{"compound": "Pb3S4Sn", "space_group": "P2_1/m, No. 11", "system": "lithium substitutional on lead (LiPb) (site 2 of 3), 1 out of 12", "method": "r2SCAN+rVV10", "calculated gap between the highest occupied and lowest unoccupied levels [eV]": 0.000}
{"compound": "C3Ti2V2", "space_group": "C2/m, No. 12", "system": "(001) surface, 4.9 Å thick", "method": "PET-OMat-S (machine-learned potential)", "surface formation energy [J/m²]": 2.2}
{"compound": "NbNi2Sn", "system": "(110) film, ~11 Å thick, outermost Sn replaced by Ge", "method": "BEEF-vdW", "work function φ [eV]": 4.7}
{"compound": "CrN4Ti2Zr", "space_group": "P4/mmm, No. 123", "system": "tin substitutional on zirconium (SnZr), 1 out of 4", "method": "HSE06", "remark": "doubtful", "total magnetization of the cell [μB]": 8.39}
{"compound": "LaMn4Al8", "space_group": "I4/mmm", "system": "neutral Al-on-Mn antisite, 26-atom cell", "method": "HSE06", "remark": "not the ground state", "average DOS within approximately ±0.4 eV of the Fermi level [states/eV per atom]": 0.335, "spin polarization near the Fermi level [%]": -32.54, "total magnetization of the cell [μB]": 22.35, "highest spin magnetic moment among all atomic sites [μB]": 3.614}
{"compound": "GaO4Ta", "space_group": "C2/m, No. 12", "method": "PBEsol", "bulk modulus K [GPa]": 180}
{"compound": "GaMn3", "space_group": "P6_3/mmc, No. 194", "method": "r2SCAN", "remark": "not the ground state", "average DOS within approximately ±0.2 eV of the Fermi level [states/eV per atom]": 0.895, "spin polarization near the Fermi level [%]": -22.64, "highest spin magnetic moment among all atomic sites [μB]": 2.115, "experiment": "GaMn3 (I4/mmm): ordered moment = 3 μB (powder, for Mn, neutron diffraction)"}
{"compound": "Mg3S2Se", "space_group": "Cc, No. 9", "system": "(010) surface, 12.2 Å thick", "method": "HSE06", "calculated smallest direct gap [eV]": 4.053}
{"compound": "SrCa3Cu4", "space_group": "P3m1", "system": "(11-20) surface, 4.2 Å film", "method": "PBEsol", "remark": "doubtful", "work function φ [eV]": 3.1}
{"compound": "AlGaN2", "space_group": "Pna2_1, No. 33", "system": "(010) surface, 9.4 Å thick", "method": "WC", "electron affinity [eV]": 3.4}
{"compound": "Ge3Si5Sn4", "space_group": "Pm, No. 6", "system": "neutral germanium-site vacancy (VGe) (site 2 of 3), vs. pure elements, 24 atoms/cell", "method": "optB88-vdW", "remark": "doubtful: it includes the strain energy of another functional's geometry", "defect formation energy [eV]": 0.9}
{"compound": "Al2As3Ga", "space_group": "P6_3mc, No. 186", "system": "germanium substitutional on arsenic (GeAs) (next to 4 Al), 1 out of 24", "method": "r2SCAN", "cell length a [Å]": 3.999, "unit-cell edge length c [Å]": 19.84, "mean dopant–neighbour distance over the 4 closest atoms [Å]": 2.460, "change in average atomic volume [%]": 0.196}